- RhAl3S6 (rhodium aluminum sulfide) (R-3, no. 148), uniaxial [0001] strain of -0.8%: GGA-PBEsol cell volume per atom 17 Å³ per atom
- CsTlO2 (cesium thallium oxide) (R-3m, no. 166), biaxially strained by -2.25% in the (0001) plane: LDA cell volume per atom 17 Å³ per atom
- Na2ZnO2 (sodium zinc oxide) (I4/mmm, no. 139): r²SCAN cell volume per atom 14 Å³ per atom
- Mg2Si (Fm-3m), +1% biaxial strain in the (110) plane: WC cell volume per atom 21 Å³ per atom; vs expt.: unstrained Mg2Si (Fm-3m): volume = 21.34 Å³/atom (diffraction)
- Al2As6BGa3 (P3m1, no. 156), biaxially strained by +0.8% in the (0001) plane: LDA cell volume per atom 21 Å³ per atom
- As3Ga2In2Sb (C2, no. 5): r²SCAN cell volume per atom 27 Å³ per atom
- ilmenite-type ZnSnO3 (R-3), +3% biaxial strain in the (0001) plane: SevenNet-l3i5 (machine-learned potential) cell volume per atom 12 Å³ per atom
- ordered Pd2Si0.5Ge0.5 (Imma, no. 74): PET-OMat-S (machine-learned potential) cell volume per atom 15 Å³ per atom